{"formula": "TiNbC2", "sg": "P-6m2", "xc": "WC", "electronic density of states near the Fermi level (within about 0.2 eV) [states/eV per atom]": 0.677, "⟨vF⟩ [10⁵ m/s]": 2.799}
{"formula": "AsNbO4", "sg": "P-1", "xc": "r2SCAN", "calculated Eg^dir [eV]": 2.610}
{"formula": "cubic gallium(III) nitride", "xc": "MACE-MPA-0 (machine-learned potential)", "empirically estimated Vickers hardness [GPa]": 14.77, "vL (polycrystal) [km s⁻¹]": 6.901, "transverse sound velocity vt of the polycrystalline aggregate [km s⁻¹]": 4.054, "Debye temperature from elastic constants [K]": 589.7, "measured": "Knoop hardness = 1830 kgf/mm² (zincblende); GaN (P63mc): transverse speed of sound = 4.44 km/s (from the single-crystal elastic constants); GaN (wurtzite, P63mc): longitudinal speed of sound = 8 km/s, Debye temperature = 600 K"}
{"formula": "iron(III) antimonate", "sg": "F222", "case": "under biaxial strain of +2.4% in the (100) plane", "xc": "CHGNet 0.3.0 (machine-learned potential)", "strain energy per atom [meV atom⁻¹]": 9.080, "average in-plane stress (tensile positive) [GPa]": 4.571}
{"formula": "Hf5C2N3", "sg": "C2/m", "case": "-3% biaxial strain in the (001) plane", "xc": "PBE", "mean atomic volume [A^3/atom]": 11.5}
{"formula": "SiGe3O8", "sg": "C2", "case": "under uniaxial strain of +3% in the [100] direction, other dimensions fixed", "xc": "PBEsol", "remark": "doubtful", "hole effective mass mh* harmonically averaged over directions [m₀]": 2.827}
{"formula": "HPbOCl", "sg": "Pnma", "case": "+6.75% shear strain between [001] and [010]", "xc": "LDA", "calculated E_gap [eV]": 3.10}
{"formula": "YCoGe2O7", "sg": "Cmme", "xc": "PBE+U", "mean atomic volume [A^3/atom]": 11.4}